Computed values

[DFT (r2SCAN)] CuF₃ (copper fluoride) (space group No. 182), zinc atom occupying a copper lattice site, substituted fraction x = 1/6: unit-cell parameter a = 4.696 Å, c lattice constant = 4.437 Å, average of the 6 shortest interatomic distances from the doping site = 1.948 Å, change in average atomic volume = -0.171 %
[DFT (r2SCAN)] Hf3Ti3GeSi2 (space group P-62m): unit-cell parameter a = 7.022 Å, c lattice constant = 3.644 Å, volumetric mass density = 8.622 g cm⁻³, mean nearest-neighbour distance = 2.659 Å, min. internuclear distance = 2.551 Å
[DFT (r2SCAN)] L10 VIr, molybdenum atom occupying a vanadium lattice site, substituted fraction x = 1/16: unit-cell parameter a = 2.739 Å, c lattice constant = 3.660 Å, average of the 12 shortest interatomic distances from the doping site = 2.693 Å, change in average atomic volume = 0.619 %
[hybrid DFT (HSE06)] SrY₂F₈ (strontium yttrium fluoride) (space group No. 12): unit-cell parameter a = 6.911 Å, lattice parameter b = 10.27 Å, c lattice constant = 4.221 Å, volumetric mass density = 4.722 g cm⁻³, mean nearest-neighbour distance = 2.284 Å, lattice angle β of the conventional cell = 101.4 deg
[DFT (PBEsol)] ErPd2Sn, (110) film, about 9 Å thick: unit-cell parameter a = 4.719 Å, lattice parameter b = 6.674 Å, mean nearest-neighbour distance = 2.771 Å, thickness d from the bottommost to the topmost atom = 7.871 Å
[DFT (PBEsol)] TiS2 (space group I41/amd), Fe substituting for Ti, 1 in 8: unit-cell parameter a = 6.761 Å, c lattice constant = 9.472 Å, average of the 6 shortest interatomic distances from the doping site = 2.300 Å, change in average atomic volume = -2.436 %
[r²SCAN+D3(BJ)] Hf₃S₃Se₂Te (space group No. 156): unit-cell parameter a = 3.720 Å, c lattice constant = 18.48 Å
[rVV10] GeSb₂SeTe₃ (space group No. 8): unit-cell parameter a = 7.434 Å, lattice parameter b = 4.287 Å, c lattice constant = 27.62 Å
[DFT (PBEsol)] SmCuO₂ (samarium copper oxide) (space group No. 166): unit-cell parameter a = 3.638 Å, c lattice constant = 16.81 Å, volumetric mass density = 6.355 g cm⁻³, mean nearest-neighbour distance = 1.925 Å, min. internuclear distance = 1.789 Å [experimental value: a = 3.663, c = 17.078 Å (delafossite)]
[r²SCAN+D3(BJ)] Sb₂S₃ (space group No. 2): unit-cell parameter a = 6.211 Å, lattice parameter b = 8.817 Å, c lattice constant = 10.71 Å
[DFT (PBEsol)] K₂LiNiF₆ (potassium lithium nickel fluoride) (space group No. 225): unit-cell parameter a = 7.874 Å
[DFT (PBEsol)] ZrRh5Al4, (101) film, about 9 Å thick (on the ordered crystal's own axes): unit-cell parameter a = 2.955 Å, lattice parameter b = 16.21 Å, mean nearest-neighbour distance = 2.506 Å, thickness d from the bottommost to the topmost atom = 8.050 Å
[DFT (r2SCAN)] In₂Al₂N₃P (space group No. 6): unit-cell parameter a = 5.809 Å, lattice parameter b = 3.446 Å, c lattice constant = 6.007 Å
[DFT (r2SCAN)] Au₂Sn₂Sb (gold tin antimonide) (space group No. 36), cadmium atom occupying a tin lattice site (next to 3 Au and 1 Sb), substituted fraction x = 1/12: unit-cell parameter a = 4.396 Å, lattice parameter b = 13.07 Å, c lattice constant = 9.317 Å, average of the 4 shortest interatomic distances from the doping site = 2.808 Å, change in average atomic volume = 0.168 %
[DFT (r2SCAN)] Ti5Se4 (space group I4/m), Ni substituting for Ti (12-fold site), 1 in 15: unit-cell parameter a = 9.651 Å, c lattice constant = 3.479 Å, average of the 12 shortest interatomic distances from the doping site = 2.759 Å, change in average atomic volume = -1.258 %
[DFT (r2SCAN)] Ti3Sn (space group Pm-3m), La substituting for Ti, 1 in 24: unit-cell parameter a = 4.191 Å, average of the 12 shortest interatomic distances from the doping site = 3.063 Å, change in average atomic volume = 2.638 %
[DFT (r2SCAN)] hexagonal La2O2S (space group P-3m1): unit-cell parameter a = 4.054 Å, c lattice constant = 6.955 Å, volumetric mass density = 5.734 g cm⁻³, mean nearest-neighbour distance = 2.541 Å, min. internuclear distance = 2.415 Å [experimental value: a = 4.04, c = 6.89 Å (Ce2O2S type), density 5.87 g/cm³ (293 K)]
[DFT (r2SCAN)] Cd₇HgSe₇Te (space group No. 156): unit-cell parameter a = 4.382 Å, c lattice constant = 28.60 Å
[DFT (PBEsol)] TmNi4In (space group F-43m): unit-cell parameter a = 6.917 Å [experimental value: a = 6.994 Å (diffraction)]
[DFT (PBEsol)] MnNi₃Se₄ (manganese nickel selenide) (space group No. 215): unit-cell parameter a = 5.271 Å, volumetric mass density = 6.202 g cm⁻³, mean nearest-neighbour distance = 2.284 Å, average bond length from Se to its 4 closest atoms = 2.284 Å
[DFT (r2SCAN)] β-Ga₂O₃ (space group No. 12), iron atom occupying a gallium lattice site (6-fold site), substituted fraction x = 1/16: unit-cell parameter a = 12.28 Å, lattice parameter b = 3.043 Å, c lattice constant = 5.814 Å, average of the 6 shortest interatomic distances from the doping site = 2.035 Å, change in average atomic volume = 0.462 %
[DFT (PBEsol)] intermetallic Au₃CuIn, thin film exposing the (100) face, slab thickness of about 8 Å, surface indexed in the ordered cell: unit-cell parameter a = 5.497 Å, lattice parameter b = 7.823 Å, mean nearest-neighbour distance = 2.644 Å, thickness d from the bottommost to the topmost atom = 6.341 Å
[DFT (r2SCAN)] Hf3ZrTiN5 (space group R3m), Se substituting for N (site 2 of 5), 1 in 20: unit-cell parameter a = 3.212 Å, c lattice constant = 39.28 Å, average of the 6 shortest interatomic distances from the doping site = 2.522 Å, change in average atomic volume = 3.479 %
[DFT (PBEsol)] Ca2SF2, (11-20) film, about 10 Å thick (on the ordered crystal's own axes): unit-cell parameter a = 6.465 Å, lattice parameter b = 6.728 Å, mean nearest-neighbour distance = 2.367 Å, thickness d from the bottommost to the topmost atom = 7.974 Å